MS2 gives monoclinic potassium silver cadmium sulfide KAgCdS2 (P2/c, No. 13) a calculated band gap of 2.32 eV. When KAgCdS2 (alloy, P-3m1) is measured, the band gap is 1.92 eV (diffuse reflectance). evGW0@PBEsol predicts that SrBi2O6 (P-31m) has a calculated band gap of 2.87 eV. As measured, SrBi2O6 (P-31m) has an optical gap of 1.93 eV (diffuse reflectance). r2SCAN-L gives CeCoGeH (P4/nmm) (-0.8% biaxial strain in the (110) plane) a calculated band gap of 0.00 eV. HSE06 predicts that Ca3GdNP2 (Immm) has a calculated band gap of 0.94 eV. r2SCAN gives PtLi5 (C2/m) (on the lattice of PtAu5) a calculated band gap of 0.00 eV. HSE06 predicts that cubic magnesium aluminum nitride Mg2Al6N (Fm-3m, No. 225) has a calculated band gap of 0.00 eV. HSE06 predicts that RbIF6 (R-3m) has a calculated band gap of 5.03 eV. HSE06 gives NaScSe2 (P3m1) (on the lattice of CuScSe2) a calculated band gap of 2.74 eV. HSE06 predicts that orthorhombic hafnium zirconium gallium antimonide HfZr5GaSb2 (Amm2, No. 38) (-3% biaxial strain in the (001) plane) has a calculated band gap of 0.00 eV. HSE06+D3 gives fcc argon (Fm-3m, No. 225) a calculated band gap of 10.19 eV. Measurements on Ar (Fm-3m) find a band gap of 14.2 eV (fcc). evGW0@r2SCAN predicts that orthorhombic Ga2BPAs2 (Imm2, No. 44) (+2% biaxial strain in the (001) plane) has a calculated band gap of 1.03 eV. PBEsol predicts that tetragonal strontium chromium oxide SrCrO2 (P4/mmm, No. 123) (remark: not the ground state) has a calculated band gap of 0.00 eV. PBEsol predicts that monoclinic indium aluminum gallium sulfide In2AlGaS4 (C2, No. 5) (at 6 GPa) has a calculated band gap of 0.00 eV. HSE06 predicts that Al4SiO8 (C2/m) has a calculated band gap of 6.64 eV. As measured, Al4SiO8 (mullite, Pbam) has a band gap of 7.7 eV (single crystal, electron energy loss). HISS predicts that monoclinic potassium lithium hafnium sulfide K2Li2HfS4 (C2/m, No. 12) has a calculated band gap of 2.90 eV. PBEsol+DMFT gives trigonal copper aluminum fluoride CuAlF6 (P-3, No. 147) (-2.4% biaxial strain in the (0001) plane) a calculated band gap of 4.22 eV.